Q: What does SevenNet-0 (machine-learned potential) give for V$_2$RuPt (space group Cmmm)?
A: The bulk modulus B$_0$ is 253 GPa.

Task: estimate the HSE06 result for MoPt$_2$Cd (space group P4/mmm) (on the lattice of CrPt2Cd).
Answer: mean density of states in a window of roughly ±0.4 eV centred on E$_F$ 0.479 states/eV per atom

Q: What does mTASK give for NiC2N2SeS (space group Cm) (spins parallel)?
A: The magnetic moment is 0.3 μ_B/atom.

Q: What does optB88-vdW give for Ti$_2$WCu$_6$ (space group P6/mmm)?
A: The mean density of states in a window of roughly ±0.2 eV centred on E$_F$ is 0.375 states/eV per atom.

Task: estimate the PBEsol+SOC result for ZrFe$_2$Pd$_9$ (space group P4/mmm).
Answer: computed VBM–CBM gap 0.0 eV

Task: estimate the CHGNet 0.3.0+D3(BJ) (machine-learned potential) result for ordered Cs$_{0.5}$K$_{0.5}$InF$_3$ (space group R3).
Answer: cell volume per atom 20 A^3/atom

Task: estimate the evGW@r²SCAN result for SnBr$_2$ (space group Pnma) (+3% uniaxial strain along [001], other dimensions held).
Answer: computed lowest direct bandgap 3.912 eV
In experiments on unstrained SnBr2 (Pnma), the band gap is 3.4 eV (powder, 300 K, diffuse reflectance).

Q: What does rev-vdW-DF2 give for GeSb4Se7 (space group P-3m1) (+1% uniaxial strain along [1-100])?
A: The E(ε) − E(0) is 0.552 meV/atom and the uniaxial stress (tension positive) is 0.690 GPa.

Q: What does PET-OMat-S (machine-learned potential) give for HfNbCrN$_3$ (space group C2/c)?
A: The cell volume per atom is 11 A^3/atom.

Task: estimate the r2SCAN result for Sr$_2$Cu$_3$O$_5$ (space group Immm) (-1.5% biaxial strain in the (001) plane).
Answer: mean density of states in a window of roughly ±0.2 eV centred on E$_F$ 0.360 states/eV per atom and mean in-plane normal stress in the tension-positive convention -3.451 GPa

Q: What does PBEsol give for FrKNaBi (space group P$\bar{3}$m1) (on the lattice of FrKNaSb)?
A: The Hill shear modulus is 7.92 GPa, the Young's modulus E in the Hill approximation is 19.95 GPa, the single-crystal elastic constant C11 is 29.36 GPa, the single-crystal elastic constant C12 is 10.71 GPa, the single-crystal elastic constant C13 is 9.08 GPa and the single-crystal elastic constant C33 is 15.13 GPa.

Q: What does PBEsol give for ordered WFe$_3$Si$_{0.5}$Ge$_{1.5}$ (space group I4mm)?
A: The formation energy per atom is -0.2 eV per atom.